{"formula": "LaTaO4", "sg": "Cmc21", "xc": "GGA-PBEsol", "cell parameter a [angstrom]": 3.945, "b [angstrom]": 14.68, "length of lattice vector c [angstrom]": 5.600, "measured": "a = 3.931, b = 14.793, c = 5.618 Å (diffraction, on the paper's own axes)"}
{"formula": "cadmium zinc oxide (Cd2Zn3O5)", "sg": "Cm", "xc": "GGA-PBE", "cell parameter a [angstrom]": 11.40, "b [angstrom]": 3.391, "length of lattice vector c [angstrom]": 8.377}